* Al2 As5 In4 Sb1 (Cm), +2% (100) biaxial strain: DFT (r2SCAN) volume 28.3 Å³ per atom
* GaAlSb2 (R3m): PBE+D3(BJ) volume 29.3 Å³ per atom
* fcc platinum, -1.5% (001) biaxial strain: DFT (r2SCAN) volume 15.3 Å³ per atom [experiment: unstrained Pt (Fm-3m): volume 15.09 Å³/atom (diffraction)]
* cadmium zinc oxide Cd2Zn5O7 (R3m): MACE-MPA-0 (machine-learned potential) volume 13.6 Å³ per atom
* cobalt nickel silicide CoNiSi2 (P21): PET-OMat-S (machine-learned potential) volume 11.1 Å³ per atom
* nickel monosulfide (Fm-3m): DFT (r2SCAN) volume 13.0 Å³ per atom [experiment: NiS (R3m): volume 14.02 Å³/atom (diffraction)]
* MgAgN (Pnma), +1.6% uniaxial strain along [100]: DFT (PBEsol) volume 12.9 Å³ per atom
* vacancy-ordered double perovskite rubidium hexaiodopalladate(IV): WC volume 37.2 Å³ per atom [experiment: volume 38.87 Å³/atom (diffraction)]
* cubic palladium diselenide: DFT (r2SCAN) volume 20.2 Å³ per atom [experiment: PdSe2 (Pbca): volume 21.20 Å³/atom (diffraction)]
* Cd3 O8 Sc2 Si1 (Cm): DFT (PBE) volume 13.2 Å³ per atom
* WNbVSi6 (P2): DFT (PBE) volume 13.7 Å³ per atom
* cadmium zinc selenide Cd2ZnSe3 (I-4m2): PET-OMAD-S (machine-learned potential) volume 26.1 Å³ per atom
* Bi1 S3 Sb1 (R3m): PBE+D3(BJ) volume 24.5 Å³ per atom
* yttrium manganese iron oxide Y2MnFeO6 (Fm-3m): DFT (PBE) volume 11.1 Å³ per atom
* α-Na2MgPb: MACE-MPA-0 (machine-learned potential) volume 29.1 Å³ per atom [experiment: volume 28.75 Å³/atom (293 K, diffraction)]
* barium sulphide (P63/mmc), initially wurtzite: DFT (PBEsol) volume 38.5 Å³ per atom [experiment: BaS (Fm-3m): volume 32.58 Å³/atom (diffraction)]